DFT results

Formula  Symmetry  Case  Theory  Computed smallest direct gap [eV]  experiment
CaBe2PAs  I4mm  lattice fixed to that of SrBe2PAs  r2SCAN meta-GGA  1.199  -
B-tantalum pentoxide  C2/c  P = 6 GPa  r²SCAN+rVV10+SOC  3.963  Ta2O5 (Amm2) at ambient pressure: band gap = 4.0 eV (powder, diffuse reflectance)
SrAl2P2  R-3m  -  HSE06 hybrid DFT  2.031  -
SiGe  Fmmm  -  r²SCANh  0.821  -
BaScS2F  P4/mmm  -  DFT (PBEsol)  1.494  -
Hg2SiSeS3  P1  -  HSE06 hybrid DFT  2.184  -
NaLaTe2  P-3m1  -  GW (G0W0@r²SCAN)  2.893  -
carbon dioxide  R-3c  -  rev-vdW-DF2  6.673  -
AsTeBr  P63mc  -  HSE06+D3(BJ)  1.426  -
potassium azide  R-3m  -  DFT (PBEsol)  4.544  -
CuPt-ordered InAlP2  R3m  +2% uniaxial deformation along [0001]  HSE06 hybrid DFT  2.229  Al0.5In0.5P (alloy, F-43m): smallest direct gap = 2.61 eV (film, 6e+17 carriers per cm³, p-type cladding layer in laser structure, photoreflectance)
GaB3Sb2As2  Cm  -  LC-ωPBE  5.532  -